Computed values

| compound | symmetry | case | method | result | measured |
|---|---|---|---|---|---|
| Bi1 Cu1 O4 | #65 | ε_biax = -1% in the (001) plane | r²SCAN | lattice constant a 6.450 Å; lattice constant b 6.470 Å; lattice constant c 3.314 Å; density 8.082 g/cm³; mean distance to the nearest neighbour 1.956 Å; shortest distance from O to its first shell of neighbours 1.872 Å | - |
| C1 Ge2 La1 W2 | #123 | - | r²SCAN | lattice constant a 4.250 Å; lattice constant c 5.643 Å; density 10.82 g/cm³; mean distance to the nearest neighbour 2.368 Å; mean distance from Ge to its 5 nearest neighbours 2.614 Å | - |
| 3R β-CuCNS | - | uniaxial strain ∥ [11-20]: +2% | r²SCAN | lattice constant a 3.778 Å; lattice constant c 16.35 Å; density 2.954 g/cm³; mean distance to the nearest neighbour 1.469 Å; shortest distance from S to its first shell of neighbours 1.662 Å; longest distance from S to its first shell of neighbours 1.662 Å | unstrained CuCNS (3-layer polytype, R3m): a = 3.857, c = 16.449 Å (powder X-ray diffraction); unstrained CuCNS (phase not stated): density 2.85 g/cm³ (288 to 298 K) |
| As3 Ga3 In1 Sb1 | #38 | P = 2 GPa | r²SCAN | lattice constant a 4.121 Å; lattice constant b 8.260 Å; lattice constant c 11.69 Å; density 5.596 g/cm³; mean distance to the nearest neighbour 2.472 Å; shortest distance from Ga to its first shell of neighbours 2.427 Å | - |
| FePdPt2 | P4/mmm | -0.75% uniaxial strain along [110] | r²SCAN | lattice constant a 3.873 Å; lattice constant c 3.882 Å; density 15.76 g/cm³; mean distance to the nearest neighbour 2.727 Å; shortest distance from Fe to its first shell of neighbours 2.727 Å; longest distance from Fe to its first shell of neighbours 2.749 Å | - |
| CB4Cl6O | R3m | - | r2SCAN+D3(BJ) | lattice constant a 10.90 Å; lattice constant c 7.463 Å; density 1.843 g/cm³; mean distance to the nearest neighbour 1.615 Å | a = 11.15, c = 7.586 Å (292 K, diffraction) |
| Al2 C1 N1 Sc6 | #225 | uniaxial strain ∥ [111]: +2.4% | r²SCAN | lattice constant a 8.951 Å; density 3.240 g/cm³; mean distance to the nearest neighbour 2.413 Å; shortest distance from Sc to its first shell of neighbours 2.230 Å; longest distance from Sc to its first shell of neighbours 2.246 Å; mean transverse strain -0.402 % | - |
| 3R-tungsten disulfide | #160 | uniaxial strain ∥ [1-100]: -1.2% | rev-vdW-DF2 | lattice constant a 3.147 Å; lattice constant c 18.59 Å; density 7.689 g/cm³; mean distance to the nearest neighbour 2.408 Å; shortest distance from S to its first shell of neighbours 2.408 Å; longest distance from S to its first shell of neighbours 2.418 Å | unstrained WS2 (3R, R3m): a = 3.16, c = 18.45 Å, density 7.73 g/cm³ |
| Cl2 Hf1 I4 K2 | #12 | uniaxial strain ∥ [001]: +2.4% | r²SCAN | lattice constant a 13.00 Å; lattice constant b 8.182 Å; lattice constant c 8.326 Å; density 4.043 g/cm³; mean distance to the nearest neighbour 2.817 Å; shortest distance from Cl to its first shell of neighbours 2.423 Å | - |
| barium zincate (BaZnO2) | #63 | ε_biax = -1% in the (001) plane | HSE | lattice constant a 3.442 Å; lattice constant b 11.86 Å; lattice constant c 6.018 Å; density 6.345 g/cm³; mean distance to the nearest neighbour 2.172 Å; shortest distance from Ba to its first shell of neighbours 2.732 Å | - |
| CdS | R3m | +2.25% biaxial strain in the (0001) plane | HSE | lattice constant a 4.262 Å; lattice constant c 49.83 Å; density 4.591 g/cm³; mean distance to the nearest neighbour 2.563 Å; shortest distance from S to its first shell of neighbours 2.562 Å; longest distance from S to its first shell of neighbours 2.577 Å | unstrained CdS (wurtzite, zincblende): density 4.82 g/cm³ (300 K) |
| Hf1 Mg1 Pd2 | #225 | - | r²SCAN | lattice constant a 6.477 Å; density 10.16 g/cm³; mean distance to the nearest neighbour 2.805 Å | - |
| Pb5SSe4 | C2/m | - | r²SCAN | lattice constant a 14.39 Å; lattice constant b 4.340 Å; lattice constant c 10.63 Å; density 7.954 g/cm³; mean distance to the nearest neighbour 3.043 Å; β of the conventional cell 119.5 ° | - |
| Cs1 O3 Rb1 Sn2 | #166 | P = 3 GPa | r²SCAN | lattice constant a 6.015 Å; lattice constant c 15.21 Å; density 5.264 g/cm³; mean distance to the nearest neighbour 2.324 Å; shortest distance from Cs to its first shell of neighbours 3.073 Å; longest distance from Cs to its first shell of neighbours 3.073 Å | - |
| Al1 B1 In2 P4 | #38 | - | r²SCAN | lattice constant a 3.835 Å; lattice constant b 7.668 Å; lattice constant c 11.15 Å; density 3.962 g/cm³; mean distance to the nearest neighbour 2.236 Å | - |
| Pb1 S4 Sn2 Zn1 | #8 | ε_biax = +3% in the (100) plane | r²SCAN | lattice constant a 15.00 Å; lattice constant b 4.090 Å; lattice constant c 7.103 Å; density 5.022 g/cm³; mean distance to the nearest neighbour 2.489 Å; shortest distance from Pb to its first shell of neighbours 2.743 Å | - |
| Ir1 Mo2 Rh1 | #123 | ε_biax = +0.8% in the (001) plane | r²SCAN | lattice constant a 3.908 Å; lattice constant c 3.866 Å; density 13.70 g/cm³; mean distance to the nearest neighbour 2.748 Å; shortest distance from Mo to its first shell of neighbours 2.748 Å; longest distance from Mo to its first shell of neighbours 2.763 Å | - |
| Ga1 N2 Si1 V4 | #187 | - | r²SCAN | lattice constant a 2.903 Å; lattice constant c 12.36 Å; density 6.069 g/cm³; mean distance to the nearest neighbour 2.148 Å | - |
| B1 Zr2 | #160 | - | r²SCAN | lattice constant a 3.209 Å; lattice constant c 34.51 Å; density 6.256 g/cm³; mean distance to the nearest neighbour 2.505 Å | - |
| TiW3 | Fm-3m | - | r²SCAN | lattice constant a 6.328 Å; density 15.71 g/cm³; mean distance to the nearest neighbour 2.740 Å | - |
| Hf2 S1 Se5 Zr1 | #156 | P = 1.5 GPa | r2SCAN+rVV10 | lattice constant a 3.719 Å; lattice constant c 17.93 Å; density 6.765 g/cm³; mean distance to the nearest neighbour 2.638 Å; shortest distance from Hf to its first shell of neighbours 2.657 Å; longest distance from Hf to its first shell of neighbours 2.657 Å | - |
| orthorhombic nickel germanide | - | uniaxial strain ∥ [010]: +1.5% | r²SCAN | lattice constant a 5.250 Å; lattice constant b 3.517 Å; lattice constant c 5.779 Å; density 8.175 g/cm³; mean distance to the nearest neighbour 2.325 Å; shortest distance from Ni to its first shell of neighbours 2.325 Å | NiGe (Pnma): a = 5.4, b = 3.45, c = 5.85 Å (powder, X-ray diffraction, on the paper's own axes) |
| Co2 Y3 Zn1 | #123 | - | r²SCAN | lattice constant a 3.425 Å; lattice constant c 10.57 Å; density 6.026 g/cm³; mean distance to the nearest neighbour 2.949 Å | - |
| Hf2 In3 Zn1 | #10 | - | r²SCAN | lattice constant a 4.243 Å; lattice constant b 4.354 Å; lattice constant c 6.947 Å; density 10.42 g/cm³; mean distance to the nearest neighbour 2.992 Å; mean distance from Zn to its 12 nearest neighbours 3.048 Å | - |
| As1 La2 Sb1 | #166 | - | r²SCAN | lattice constant a 4.502 Å; lattice constant c 22.20 Å; density 6.067 g/cm³; mean distance to the nearest neighbour 3.160 Å; mean distance from As to its 6 nearest neighbours 3.129 Å | - |
| Li3H3I2ClBr3 | Cm | -0.5% biaxial strain in the (001) plane | r²SCAN | lattice constant a 7.242 Å; lattice constant b 12.70 Å; lattice constant c 7.563 Å; density 2.978 g/cm³; mean distance to the nearest neighbour 1.997 Å; shortest distance from Br to its first shell of neighbours 2.420 Å | - |
| copper(I) tetracyanoborate (CuBC4N4) | #215 | ε_biax = -2.4% in the (111) plane | r²SCAN | lattice constant a 5.363 Å; density 1.925 g/cm³; mean distance to the nearest neighbour 1.270 Å; shortest distance from B to its first shell of neighbours 1.579 Å; longest distance from B to its first shell of neighbours 1.579 Å; strain normal to the (111) plane 3.464 % | unstrained CuBC4N4 (P-43m): density 1.94 g/cm³ (experimental density, not X-ray); unstrained CuBC4N4 (P-43m): a = 5.431 Å (X-ray diffraction) |
| Co1 V5 | #10 | - | r²SCAN | lattice constant a 2.945 Å; lattice constant b 4.144 Å; lattice constant c 6.345 Å; density 6.914 g/cm³; mean distance to the nearest neighbour 2.507 Å; mean distance from Co to its 8 nearest neighbours 2.519 Å | - |
| As1 Te1 | #139 | - | GGA-PBEsol | lattice constant a 5.869 Å; lattice constant c 6.145 Å; density 6.356 g/cm³; mean distance to the nearest neighbour 2.718 Å | - |
| In3 La1 Pt1 | #107 | - | r²SCAN | lattice constant a 4.578 Å; lattice constant c 11.88 Å; density 9.052 g/cm³; mean distance to the nearest neighbour 2.811 Å | - |
| K2HfH6 | P-62m | +0.5% biaxial strain in the (0001) plane | r²SCAN | lattice constant a 6.349 Å; lattice constant c 3.254 Å; density 3.840 g/cm³; mean distance to the nearest neighbour 2.142 Å; shortest distance from K to its first shell of neighbours 2.658 Å; longest distance from K to its first shell of neighbours 2.739 Å | - |
| Ge3 N8 Si3 | #166 | - | r²SCAN | lattice constant a 5.624 Å; lattice constant c 13.85 Å; density 5.438 g/cm³; mean distance to the nearest neighbour 1.881 Å; mean distance from Si to its 6 nearest neighbours 1.896 Å | - |